Simulation summary

[MS2] NiCl₂ (P6₃mc, #186), free-standing 2D crystal, thickness of 3 layers: m_h* (harmonic average over directions) = 0.842 m_0, maximum local spin moment = 1.597 μ_B
[HSE] ZnMg₂O₃ (Ama2, #40), neutral native magnesium interstitial, 24-atom host supercell, chemical potentials taken from the elemental phases (remark: doubtful: it includes the strain energy of another functional's geometry): defect formation enthalpy ΔH_f = -0.73 eV
[HSE] SnIn₂O₅ (Cmcm, #63), gallium on the indium site, 1 out of 8: energy of substitution = -0.47 eV
[DFT-LDA] Ni₅Nb₃Sb₅ (P1, #1), manganese on the niobium site (site 1 of 2), 1 out of 6 (remark: doubtful: it includes the strain energy of another functional's geometry): energy of substitution = 2.18 eV
[GGA-PBEsol] Ti3Se5 (P-1), P substituting for Se (site 3 of 5), 1 in 20: energy of substitution = 0.89 eV
[HISS] SrCaRu4Ga10 (C2/m): average volume per atom = 18.1 Å³ per atom
[GGA-PBEsol] hexagonal SnTi₃(101̄0) slab, t_film = 5.1 Å: N(E) within ~0.2 eV of E_F = 1.902 states/eV per atom
[MS-B86bl] Ga₃N₂P (R3, #146), manganese on the gallium site (next to 3 N and 1 P), 1 out of 24: total magnetization of the cell = 4 μ_B, maximum local spin moment = 3.830 μ_B
[HSE] InSbO₃(112̄0) slab (R3m, #160), t_film = 11.9 Å (remark: doubtful: the cells may differ in a second way, such as a distortion that only some of them made, so their differences needn't come from the stated change): ionization energy = 7.49 eV
[DFT-LDA] PtS₂Cl₂ (C2/m, #12), free-standing 2D crystal, 1 ML: electron affinity χ = 6.26 eV
[DFT-LDA] PdRuWSi₃ (Pmm2, #25): N(E) within ~0.4 eV of E_F = 0.265 states/eV per atom
[WC] CuAuNi₂ (P4mm, #99): N(E) within ~0.2 eV of E_F = 1.157 states/eV per atom, ⟨v_F⟩ = 2.127 10⁵ m/s, spin polarization around the Fermi energy = -63.94 %, maximum local spin moment = 0.523 μ_B
[HSEsol] CrRbCl₃(110) slab (C2/c, #15), t_film = 12.0 Å (remark: not the ground state): theoretical VBM–CBM gap = 3.23 eV
[DFT-LDA] InScSe₂(112̄0) slab (R3m, #160), t_film = 9.6 Å (remark: doubtful: it includes the strain energy of another functional's geometry): specific surface energy = 0.61 J m-2
[r²SCAN] Pd2In3 (P-3m1), Y substituting for Pd, 1 in 18: lattice parameter a = 4.612 Å, cell length c = 5.565 Å, avg. dopant–NN distance (11 neighbors) = 3.049 Å, ΔV_atom/V_atom = 2.652 %
[GGA-PBEsol] MgZn5Se4Te2 (P31m): m_h* (harmonic average over directions) = 0.265 m_0, shear modulus (VRH average) = 23.30 GPa, E_VRH = 61.39 GPa, elastic stiffness coefficient c11 = 89.44 GPa, elastic stiffness coefficient c12 = 43.17 GPa
[mTASK] AgNCO (Cmcm, #63): theoretical maximum gap around the Fermi energy = 2.968 eV, theoretical energy separation between the highest filled and lowest empty states = 2.968 eV; vs lab value: optical gap = 4.0 eV (optical)
[r²SCAN+D3(BJ)] Al₄Ga₄TeSe₃S₄ (P3m1, #156): formation energy per atom = -0.81 eV per atom
[GGA-PBEsol] W₂ZnCaO₈ (I4̄, #82): average volume per atom = 11.8 Å³ per atom
[PET-MAD-S 1.6 (machine-learned potential)] BiScSe (P4/nmm, #129): average volume per atom = 24.9 Å³ per atom
[HSE] LuNaPo₂(112̄0) slab (R3̄m, #166), t_film = 4.4 Å: theoretical VBM–CBM gap = 2.40 eV
[HSE] GaTi₂C MAX phase (P6₃/mmc, #194), selenium on the carbon site, 1 out of 8: energy of substitution = 2.47 eV
[GGA-PBEsol] Fe₅Si₂Ge (I4/mmm, #139): formation energy per atom = -0.38 eV per atom
[rev-vdW-DF2] Ag₂SrLi₂P₂(101̄1) slab (R3̄m, #166), t_film = 7.4 Å: electron affinity χ = 3.43 eV
[r²SCAN+rVV10] VMo2 (C2/m), (001) surface, 8.7 Å film: vacuum work function = 4.69 eV
[r²SCAN+D3(BJ)] SrH₂S₂ (P3̄m1, #164), neutral vacancy on the strontium sublattice, 45-atom host supercell (remark: doubtful: the result may have an error that comes from the set-up or the analysis): maximum local spin moment = 0.064 μ_B
[r²SCAN] Al₃InP₂As₂ (Pm, #6): lattice parameter a = 6.951 Å, lattice parameter b = 4.013 Å, cell length c = 6.967 Å
[r²SCAN+D3(BJ)] RhKSe₂(112̄0) slab (R3m, #160), t_film = 3.8 Å: vacuum work function = 3.72 eV
[r²SCAN+D3(BJ)-ATM+SOC] In₆Pd (P4/mmm, #123), neutral native indium interstitial, 28-atom host supercell: N(E) within ~0.4 eV of E_F = 0.427 states/eV per atom
[r²SCAN] MnMg₁₃(100) slab (C2/m, #12), t_film = 12.3 Å (remark: not the ground state): vacuum work function = 3.76 eV
[r²SCAN] Bi₂YbO₄I (P4/mmm, #123), neutral vacancy on the ytterbium sublattice, 32-atom host supercell: mean outward displacement of first-shell atoms from the defect site = 0.177 Å, largest displacement of a host atom = 0.180 Å
[GGA-PBEsol] Mg2SnSiN4 (P2221), neutral Sn vacancy, 32-atom cell, from the pure elements: defect formation enthalpy ΔH_f = 8.03 eV